At the DFT-PBE level, Ni₆SbTe₂ [I4mm, No. 107] shows a calculated band gap of 0.00 eV. According to r²SCAN+D3(BJ), AlB7P8 [Fmm2] has a calculated band gap of 0.78 eV. At the TPSS level, WTaSe₃Te [P3m1, No. 156] (ε_[11-20] = -2.4%, uniaxial) shows a calculated band gap of 0.00 eV. According to PBE+D3(BJ), S [P3₁21, No. 152] (biaxially strained by +2.4% in the (11-20) plane) has a calculated band gap of 1.60 eV. When unstrained S (orthorhombic, Fddd) is measured, the band gap is 2.6 eV. At the GW (G0W0@LDA) level, NaSbO2 [P4mm] (+2% biaxial strain in the (110) plane) shows a calculated band gap of 2.08 eV. According to PBE+U, MgCoTi₂O₆ [R3, No. 146] (keeping the MgMnTi₂O₆ lattice) has a calculated band gap of 2.55 eV. At the HSE06@PBE level, Ba₃SrZr₂O₈ [Amm2, No. 38] (+3% strain along the [001] axis, no transverse cell relaxation) shows a calculated band gap of 5.11 eV. According to DFT-r2SCAN, Sn₂Ge₂SeTe₃ [Cm, No. 8] (ε_[001] = +0.8%, uniaxial) has a calculated band gap of 0.51 eV. At the DFT-PBEsol level, Pt₃Zn₃TlSn [Amm2, No. 38] shows a calculated band gap of 0.00 eV. At the WC level, V₂SbAsS₆ [Cm, No. 8] (keeping the V₂PAsS₆ lattice) shows a calculated band gap of 0.00 eV. According to DFT-PBEsol, ilmenite-type ZnSnO₃ has a calculated band gap of 1.42 eV. Experiment gives ZnSnO3 (R-3) a band gap of 3.7 eV (powder, optical absorption). According to DFT (LDA), ZrNb₄VN₆ [P3m1, No. 156] has a calculated band gap of 0.00 eV. According to DFT-r2SCAN, SrCu₄As₂ [R-3m, No. 166] (biaxially strained by -1% in the (0001) plane) has a calculated band gap of 0.00 eV. According to DFT (LDA), GeBi₂Sb₂Te₇ [P-3m1, No. 164] ((0001) in-plane biaxial strain of -3.6%, no out-of-plane cell relaxation) has a calculated band gap of 0.00 eV. At the DFT (LDA) level, zinc-blende InP (biaxially strained by +1% in the (001) plane) shows a calculated band gap of 0.55 eV. In the lab, unstrained InP (F-43m) shows a band gap of 1.41 eV. According to DFT-r2SCAN, zinc-blende GeC [F-43m] (+3.6% uniaxial strain along [111]) has a calculated band gap of 1.76 eV. According to DFT (LDA), ordered In₀.₅Al₁.₅O₃ [R32, No. 155] (R3 ordering, 38% unlike pairs) has a calculated band gap of 3.37 eV. According to DFT-r2SCAN, VNbO₄ [I-4m2, No. 119] has a calculated band gap of 0.00 eV. According to HSE06@PBE, In2GaAlO6 [R3] has a calculated band gap of 3.68 eV. According to HSE06@PBE, ordered Ga₁.₅Al₀.₅O₃ [Cm, No. 8] has a calculated band gap of 4.19 eV. As measured, Ga1.5Al0.5O3 (alloy, monoclinic beta, C2/m) has a band gap of 5.15 eV (film, XPS energy loss onset). At the DFT-PBEsol level, D022 TiAl₃ (biaxially strained by +1.5% in the (001) plane) shows a calculated band gap of 0.00 eV. Measurements on unstrained TiAl3 (phase not stated) find a band gap of 0 eV (metallic, no gap). According to DFT-HSE06, BP [P6₃/mmc, No. 194] has a calculated band gap of 0.41 eV. Experiment gives BP (F-43m) a band gap of 2.0 eV (300 K). At the DFT-PBEsol level, ordered Al₀.₇₅Ga₀.₂₅Sb [P-43m, No. 215] (keeping the Al₃GaBi₄ lattice) shows a calculated band gap of 0.23 eV. At the DFT-PBE level, a sheet of WMoTe4 (+1.5% uniaxial strain in its plane, at right angles to a shortest lattice vector, other dimensions held) shows a calculated band gap of 1.12 eV.